| crystal | space group | functional | cell volume per atom [A^3/atom] | experiment |
|---|---|---|---|---|
| BeO | P42/mnm | r2SCAN | 7.1 | volume 6.97 Å³/atom (diffraction) |
| Mg1 N2 Zn2 | P-3m1, No. 164 | HSE06 | 10.9 | - |
| double perovskite Ca2FeIrO6 | - | r2SCAN+rVV10 | 11.2 | - |
| Fe2 Na1 Se2 | C2/m, No. 12 | r2SCAN | 19.8 | - |